Calculated properties

r²SCAN predicts that CaBeO2 [I-42d] has a computed band gap of 5.48 eV.

HSE gives In4Se5S [C2/m] a computed band gap of 0.30 eV.

HSE predicts that NaAsS2 [P21/c] has a computed band gap of 1.93 eV. Experimentally, it has a band gap of 2.23 eV.

r²SCAN predicts that YCo(CN)6 [P63/mmc] has a computed band gap of 4.72 eV.

HSE predicts that ScAsTe3 [P21/m] has a computed band gap of 0.95 eV.

evGW0 gives ordered Ga0.25Al0.75N [Pm] a computed band gap of 5.76 eV. As measured, Ga0.25Al0.75N (alloy, wurtzite, P63mc) has a band gap of 5.25 eV (film, 300 K, deep-UV photoluminescence).

HSE predicts that BTe [P63/mmc] has a computed band gap of 1.65 eV.

TASK predicts that Ti2Si2O7 [C2/m] has a computed band gap of 1.04 eV.

r2SCANh predicts that Sn15HfZn8O40 [Cm] has a computed band gap of 2.76 eV.

r2SCAN+rVV10 predicts that Co4FeMn3 [P4/mmm] has a computed band gap of 0.00 eV.

r²SCAN predicts that Ga3LaSrO7 [Cmm2] has a computed band gap of 3.94 eV.

r2SCAN+U predicts that Ni4CaO8 [R-3m] has a computed band gap of 0.63 eV.